Calculated properties

With r2SCAN+rVV10, we obtain for B1 aluminium nitride an atomic volume of 8.2 Å3/atom. Measurements on AlN (P63mc) find a volume of 10.43 Å³/atom (diffraction).

With DFT-HSE06, we obtain for potassium auride in Cmcm a calculated direct band gap of 0.315 eV.

Calculations on Cs$_{3}$TeO$_{4}$H in P-43m with DFT-PBEsol (remark: doubtful) yield an average high-frequency dielectric constant of 3.021 and a static refractive index n(0) averaged over directions of 1.738.

With HSE06+D3(BJ), we obtain for Th$_{3}$Te$_{3}$H$_{3}$IBr$_{2}$ in Cm a calculated direct band gap of 2.791 eV, a directionally averaged hole effective mass (harmonic mean) of 0.809 m_e, a G$_{VRH}$ of 24.43 GPa, an aggregate Young's modulus Y (VRH) of 60.34 GPa and a ν$_{VRH}$ of 0.235.

With DD-RSH-CAM, we obtain for InAl2P3 in I-4m2 (at 2 GPa) a calculated bandgap of 2.25 eV.

Calculations on LaMg in Cmcm with SG4 yield a N(E) within ~0.2 eV of E$_{F}$ of 1.014 states/eV per atom and an average band velocity magnitude at E$_{F}$ of 3.213 10⁵ m/s.

With DFT-HSE06, we obtain for YGaO$_{2}$Te in P4mm an E$_{f}$ of -2.20 eV per atom.

Calculations on HfPd$_{6}$In in P4/mmm with DFT-HSE06 (remark: without LO-TO splitting) yield a highest Γ-point phonon frequency of 196 cm-1.

Calculations on TiMo2SiC4 in P3m1 with DFT-PBEsol yield a lowest Γ-point phonon frequency excluding acoustic modes (imaginary reported as negative) of 111.7 cm-1.

With DFT-PBEsol, we obtain for Cr$_{2}$InGaO$_{6}$ in Pm (lattice fixed to that of Mo$_{2}$InGaO$_{6}$) a ⟨d$_{NN}$⟩ of 1.942 Å and a mean Cr-site bond distance (CN = 6) of 2.083 Å.

Calculations on CaHfN2 in I-42d with DFT-r2SCAN (remark: without LO-TO splitting) yield a highest Γ-point phonon frequency of 776 cm-1.

Calculations on Sc$_{2}$SSeH$_{2}$ in P-3m1 with DFT-r2SCAN yield a calculated bandgap of 1.29 eV.

Calculations on half-Heusler LuNiSb in F-43m (at 4 GPa) with DFT-PBEsol yield an incompressibility of 125 GPa.

Calculations on Mg$_{2}$CdZnO$_{4}$ in R-3m with DFT-PBEsol yield a calculated direct band gap of 1.779 eV.

With r2SCAN+SOC, we obtain for HfFeNiSi$_{2}$ in I-4m2 (-0.8% uniaxial strain parallel to [001]) a N(E) within ~0.2 eV of E$_{F}$ of 0.492 states/eV per atom, an energy relative to the unstrained structure of 0.846 meV atom⁻¹ and an axial stress under uniaxial loading (tensile positive) of -2.246 GPa.

Calculations on LiNbO3-type ZnTiO3 in R3c (-1.5% biaxial strain in the (0001) plane) with DFT-r2SCAN (remark: without LO-TO splitting) yield a highest Γ-point phonon frequency of 800 cm-1.